First-principles data

[r²SCAN] Ba₄TcO₆ (space group R3̄c): maximum local moment m_max = 1.69 μB, saturation magnetization = 0.00 T, lowest energy among non-FM spin configurations, referenced to FM = -7 meV per magnetic atom
[r²SCAN] NiPt₆Zn₂ (space group Amm2) (remark: the magnetic order is undecided): maximum local moment m_max = 1.08 μB, saturation magnetization = 0.00 T, unsigned degree of spin polarisation at E_F = 0.00 %, lowest energy among non-FM spin configurations, referenced to FM = -1 meV per magnetic atom
[r²SCAN] Mn4Al5Bi (space group P4/nmm): maximum local moment m_max = 3.18 μB, saturation magnetization = 0.00 T, unsigned degree of spin polarisation at E_F = 0.00 %, lowest energy among non-FM spin configurations, referenced to FM = -34.8 meV per magnetic atom
[r²SCAN] TaNbHg (space group P4/nmm) (remark: the magnetic order is undecided): maximum local moment m_max = 0.32 μB, saturation magnetization = 0.09 T, unsigned degree of spin polarisation at E_F = 34 %, lowest energy among non-FM spin configurations, referenced to FM = 3 meV per magnetic atom
[r²SCAN] Ta₂V₃O₁₂ (space group Pbcn) (remark: the magnetic order is undecided): maximum local moment m_max = 0.23 μB, saturation magnetization = 0.04 T, unsigned degree of spin polarisation at E_F = 93 %, lowest energy among non-FM spin configurations, referenced to FM = 3 meV per magnetic atom
[r²SCAN+U+rVV10] Sr₂CuO₂(O₂) (space group P1̄): maximum local moment m_max = 0.57 μB, saturation magnetization = 0.00 T, lowest energy among non-FM spin configurations, referenced to FM = -145 meV per magnetic atom
[r²SCAN] Ni₅Co₃O₁₆ (space group R3̄m) (remark: the magnetic order is undecided): maximum local moment m_max = 0.69 μB, saturation magnetization = 0.14 T, unsigned degree of spin polarisation at E_F = 100 %, lowest energy among non-FM spin configurations, referenced to FM = -1 meV per magnetic atom
[r²SCAN+rVV10] Gd2BiO2 (space group I4/mmm): maximum local moment m_max = 6.84 μB, saturation magnetization = 0.00 T, unsigned degree of spin polarisation at E_F = 0.00 %, lowest energy among non-FM spin configurations, referenced to FM = -9 meV per magnetic atom
[r²SCAN] Cr₃Si₅B (space group Cmcm): maximum local moment m_max = 1.24 μB, saturation magnetization = 0.00 T, unsigned degree of spin polarisation at E_F = 0.00 %, lowest energy among non-FM spin configurations, referenced to FM = -22 meV per magnetic atom
[r²SCAN] Tl₄TiRu₃O₁₄ (space group R3̄m): maximum local moment m_max = 1.16 μB, saturation magnetization = 0.26 T, unsigned degree of spin polarisation at E_F = 86 %, lowest energy among non-FM spin configurations, referenced to FM = 25.1 meV per magnetic atom
[r²SCAN] Fe₂SbTe₃ (space group P2₁): maximum local moment m_max = 2.86 μB, saturation magnetization = 0.00 T, unsigned degree of spin polarisation at E_F = 0.00 %, lowest energy among non-FM spin configurations, referenced to FM = -37 meV per magnetic atom
[r²SCAN] GaTiV2N2 (space group P63/mmc): maximum local moment m_max = 0.88 μB, saturation magnetization = 0.00 T, unsigned degree of spin polarisation at E_F = 0.00 %, lowest energy among non-FM spin configurations, referenced to FM = -35 meV per magnetic atom
[r²SCAN] Pd₃Pt₅Au₄ (space group Pmmm) (remark: the magnetic order is undecided): maximum local moment m_max = 0.21 μB, saturation magnetization = 0.07 T, unsigned degree of spin polarisation at E_F = 9 %, lowest energy among non-FM spin configurations, referenced to FM = 0.0 meV per magnetic atom
[r²SCAN+rVV10] NaSn₆Ge₂₄MoTe₃₂ (space group R3m): maximum local moment m_max = 2.23 μB, saturation magnetization = 0.00 T, lowest energy among non-FM spin configurations, referenced to FM = -8 meV per magnetic atom
[r²SCANh] Sr₂MnGe₃(PO₄)₆ (space group P1̄) (remark: the magnetic order is undecided): maximum local moment m_max = 4.38 μB, saturation magnetization = 0.14 T, lowest energy among non-FM spin configurations, referenced to FM = 0.0 meV per magnetic atom
[r²SCAN+rVV10] GdSeI (space group Pmmn): maximum local moment m_max = 6.99 μB, saturation magnetization = 0.00 T, lowest energy among non-FM spin configurations, referenced to FM = -4 meV per magnetic atom
[r²SCAN] MnTa₃O₆ (space group Immm): maximum local moment m_max = 4.26 μB, saturation magnetization = 0.00 T, unsigned degree of spin polarisation at E_F = 0.00 %, lowest energy among non-FM spin configurations, referenced to FM = -11 meV per magnetic atom
[r²SCAN] Tl₂Ru₂O₇ (space group Fd3̄m) (remark: the magnetic order is undecided): maximum local moment m_max = 1.11 μB, saturation magnetization = 0.00 T
[r²SCAN] LiNiAlBr₆ (space group R3) (remark: the magnetic order is undecided): maximum local moment m_max = 1.55 μB, saturation magnetization = 0.10 T, lowest energy among non-FM spin configurations, referenced to FM = 0.0 meV per magnetic atom
[r²SCAN] NaMnW2O8 (space group P-1): maximum local moment m_max = 3.23 μB, saturation magnetization = 0.00 T, lowest energy among non-FM spin configurations, referenced to FM = -5 meV per magnetic atom
[r²SCAN] Ba4Nd2Cu5TaO14 (space group Pmm2) (remark: 4f moments left out): maximum local moment m_max = 0.49 μB, saturation magnetization = 0.00 T, lowest energy among non-FM spin configurations, referenced to FM = -60 meV per magnetic atom
[r²SCAN+rVV10] Ba12Ni2Bi5Te (space group Pm): maximum local moment m_max = 0.59 μB, saturation magnetization = 0.04 T, unsigned degree of spin polarisation at E_F = 56 %, lowest energy among non-FM spin configurations, referenced to FM = 4 meV per magnetic atom
[r²SCAN] V2Ni2Pt (space group C2/m): maximum local moment m_max = 1.06 μB, saturation magnetization = 0.00 T, unsigned degree of spin polarisation at E_F = 0.00 %, lowest energy among non-FM spin configurations, referenced to FM = -37.4 meV per magnetic atom
[GGA-PBEsol] potassium ferrite (KFeO₂) (space group P2₁3): maximum local moment m_max = 3.03 μB, saturation magnetization = 0.00 T, lowest energy among non-FM spin configurations, referenced to FM = -806 meV per magnetic atom [measured: KFeO2 (Pbca): ordered moment = 3.91 μB (for Fe, neutron powder diffraction)]
[r²SCAN+U] Na2Ni2Mo3O12 (space group C2/c): maximum local moment m_max = 1.70 μB, saturation magnetization = 0.00 T, lowest energy among non-FM spin configurations, referenced to FM = -3 meV per magnetic atom
[r²SCAN] VCo₃Cu (space group R3̄m) (remark: the magnetic order is undecided): maximum local moment m_max = 1.50 μB, saturation magnetization = 0.00 T, unsigned degree of spin polarisation at E_F = 0.00 %
[r²SCAN] CsSc₃Os₂Sn (space group I4/mmm) (remark: the magnetic order is undecided): maximum local moment m_max = 0.10 μB, saturation magnetization = 0.02 T, unsigned degree of spin polarisation at E_F = 38 %
[r²SCAN+U] Sm9Fe8Ge12O48 (space group P1) (remark: 4f moments left out; the magnetic order is undecided): maximum local moment m_max = 4.00 μB, saturation magnetization = 0.00 T, lowest energy among non-FM spin configurations, referenced to FM = -6 meV per magnetic atom
[r²SCAN] CoPdPt₂ (space group R3m): maximum local moment m_max = 2.24 μB, saturation magnetization = 0.61 T, unsigned degree of spin polarisation at E_F = 49 %, lowest energy among non-FM spin configurations, referenced to FM = 6 meV per magnetic atom
[r²SCAN] Co₄₇Si₂₃BH (space group Pm): maximum local moment m_max = 1.23 μB, saturation magnetization = 0.56 T, unsigned degree of spin polarisation at E_F = 30 %, lowest energy among non-FM spin configurations, referenced to FM = 5 meV per magnetic atom
[r²SCAN] Li3FeN2 (space group Ibam): maximum local moment m_max = 2.97 μB, saturation magnetization = 0.00 T, lowest energy among non-FM spin configurations, referenced to FM = -741 meV per magnetic atom
[r²SCAN+U+rVV10] CuSeO4 (space group Pnma): maximum local moment m_max = 0.75 μB, saturation magnetization = 0.00 T, lowest energy among non-FM spin configurations, referenced to FM = -7 meV per magnetic atom [measured: ordered moment = 0.9 μB (for Cu, 7.2 K)]